First-principles data

According to r2SCAN, Be6SiO8 [Pmn21] has a κ_L along a at room temperature (BTE, r2SCAN) of 74.16 W/mK, a lattice contribution to the thermal conductivity along b at room temperature (Boltzmann transport, r2SCAN meta-GGA) of 55.30 W/mK, a c-axis lattice thermal conductivity at room temperature from the Boltzmann transport equation with r2SCAN of 108.01 W/mK, a phonon MFP at 50% of cumulative κ_L at room temperature from the Boltzmann transport equation with r2SCAN of 147.4 nm, an isotropic average of the lattice thermal conductivity tensor at room temperature without isotopic disorder (phonon Boltzmann equation, r2SCAN meta-GGA) of 81.94 W/mK and a four-phonon contribution to the total scattering rate of heat-carrying phonons at room temperature (BTE, r2SCAN) of 2.0 %.
At the HSE06 level, CaNbO3 [Pnma] shows a calculated E_g (direct) of 0.95 eV, a crystal density of 4.91 g cm⁻³ and an energy above the lowest-energy combination of other phases of 89 meV atom⁻¹.
At the r²SCAN+rVV10 level, TlCu3In6SiTe13 [P1] shows a B_0 of 27 GPa.
According to Boltzmann equation in r²SCAN+rVV10, BeI2 [I41/acd] has a coherence fraction κ_C/(κ_P + κ_C) at room temperature from r2SCAN BTE calculations of 19.39 %, a r2SCAN Boltzmann-transport lattice thermal conductivity anisotropy (highest/lowest direction) at room temperature of 1.44, a lattice contribution to the thermal conductivity along the least conducting axis at room temperature, calculated by solving the BTE with the r²SCAN functional of 0.64 W/mK, a mean relative spectral width of the phonon modes at room temperature from Boltzmann transport theory at the r²SCAN level of 1.48 % and an isotropically averaged lattice contribution to the thermal conductivity at room temperature (vdW-corrected r2SCAN) of 0.74 W/mK.
According to perturbation theory (r²SCAN), AgCu2TaTe4 [P-42m] (temperature: 600, bands: hse06, carriers: electrons, doping: 19) has an electronic dielectric constant supplied to AMSET of 7.7.
According to r²SCAN+U+rVV10, HfV2O7 [Pa-3] has an atomic volume of 17 Å³ per atom. Experimentally, it has a volume of 16.77 Å³/atom (diffraction).
At the r2SCAN level, WTe9O30 [R-3] shows an atomic volume of 12 Å³ per atom.
According to r²SCAN+rVV10, the (01-15) surface of Po3Te2 [R-3m] has a surface energy γ of 0.3 J/m².
At the r²SCAN+rVV10 level, GeS2 [P42/nmc] (remark: without LO-TO splitting) shows an ω_max(Γ) of 434 1/cm.
According to r²SCANh, LaHoTi2O5S2 [I4mm] has an atomic volume of 15 Å³ per atom.
According to Boltzmann equation in PET-MAD, on a structure that the potential relaxed and DFT didn't, Ca2YMg2ON3 [R3m] (temperature: 300, grain: 20) has a mean phonon thermal conductivity κ_ph at room temperature from the Peierls-Boltzmann equation with a learned interatomic potential of 7.65 W/mK, a maximum directional lattice thermal conductivity κ_lat at room temperature (BTE with MLIP force constants) of 9.30 W/mK, a lowest directional lattice thermal conductivity at room temperature from the Boltzmann transport equation with a machine-learning interatomic potential of 4.34 W/mK, a ratio of κ_L along the most conductive direction to that along the least conductive at room temperature (Boltzmann transport, ML interatomic potential) of 2.14, a directionally averaged lattice thermal conductivity κ_L of the isotopically pure crystal at room temperature from the phonon BTE with an ML potential of 7.77 W/mK and a mean relative phonon linewidth at room temperature (BTE, machine-learning potential) of 1.82 %.
According to r²SCAN+rVV10, AgAlGeO4 [I-4] has a ΔE_f of -2.0 eV/atom.